Calculated properties

* ericlaxmanite (Cu4O(AsO4)2): r2SCAN+U cell volume per atom 12.1 Å^3/atom; vs lab value: volume 12.00 Å³/atom (diffraction)
* WFe4Al (F-43m, cubic): r2SCAN absorptive part of the interband relative permittivity at 0.5 eV 68, absorptive part of the interband relative permittivity at 0.75 eV 74, absorptive part of the interband relative permittivity at 1 eV 44, absorptive part of the interband relative permittivity at 1.25 eV 36, absorptive part of the interband relative permittivity at 1.5 eV 35, absorptive part of the interband relative permittivity at 2 eV 26
* Rb3PbF7 (Cm, monoclinic): r2SCAN + spin-orbit coupling valence-band spin-splitting energy 0.00 meV, spin-orbit-induced spin splitting in the conduction band 0.00 meV
* CsK2Tl3F6 (C2/m, monoclinic): r2SCAN n-type DOS effective mass 2.0 m_0, effective density of states in the conduction band at room temperature 6.9e+19 cm⁻³, energy separation between the two lowest conduction bands 0.40 eV, effective mass (holes) 3.4 m_0, hole density-of-states effective mass 4.9 m_0, hole effective density of states (Nv) at room temperature 2.7e+20 cm⁻³
* Cs4InSbBr12 (P4/mmm, tetragonal): r2SCAN+rVV10 electron effective mass in the ab plane 0.54 m_0, me* along c 0.60 m_0
* Ba2MgSn7 (P-4m2, tetragonal): r2SCAN number of 5p electrons per barium atom in filled states 6.0, occupied Ba 5p band centre relative to EF -14.77 eV, number of 5s electrons per tin atom in filled states 1.6, occupied Sn 5s band centre relative to EF -7.23 eV, number of 5p electrons per tin atom in filled states 2.9, occupied Sn 5p band centre relative to EF -3.02 eV
* SrLaAgTeSe2 (Cmcm, orthorhombic): r2SCAN+rVV10 (remark: elastically unstable) stiffness matrix element C44 -10.3 GPa, stiffness matrix element C55 22.1 GPa, stiffness matrix element C66 27.2 GPa
* ordered Mn2Ga0.5Al0.5 (P-1, triclinic): r2SCAN E_f -0.19 eV/atom
* TaV6Mo2 (C2/m, monoclinic): r2SCAN DOS at EF with SOC 1.18 per eV per atom
* Ti3Pd4Al2 (C2/m): r2SCAN cell volume per atom 15.2 Å^3/atom
* Ca3Ge5 (P-62m, hexagonal): r2SCAN Drude plasma frequency 3.03 eV, root mean square (RMS) electron velocity on the Fermi surface 4.66 ×10⁵ m/s, ρ0 × λ 27.2 ×10⁻¹⁶ Ω m², lowest plasma frequency ωp 2.76 eV, largest principal plasma frequency 3.51 eV, product of resistivity and electron mean free path along the most favourable axis 18.4 ×10⁻¹⁶ Ω m²
* (CO2)(Cl2) (C2/m, monoclinic): r2SCAN+rVV10 me* 9.10 m_0
* Sr2ZnBiSb (Cmc2_1, orthorhombic): r2SCAN+rVV10 hole effective mass along a 0.15 m_0, b-axis hole effective mass 0.71 m_0, mh* (∥ c) 0.88 m_0
* Sr2PdAg3 (Pmm2, orthorhombic): r2SCAN Vzz(Pd) 4.66 ×10²¹ V/m², Pd quadrupolar asymmetry parameter ηQ 0.08, unsigned quadrupole coupling constant (QCC) of Pd 74.3 MHz, highest Pd NQR frequency 22.3 MHz
* Cs2MnTiTe4 (Fddd, orthorhombic): r2SCAN+rVV10 size of the spin moment per manganese atom with spin-orbit interaction included 4.24 μB, size of the spin moment per titanium atom with spin-orbit interaction included 0.28 μB, net spin moment with SOC 5.00 μB per formula unit
* corundum-type Co2O3: r2SCAN+U me* 2.40 m_0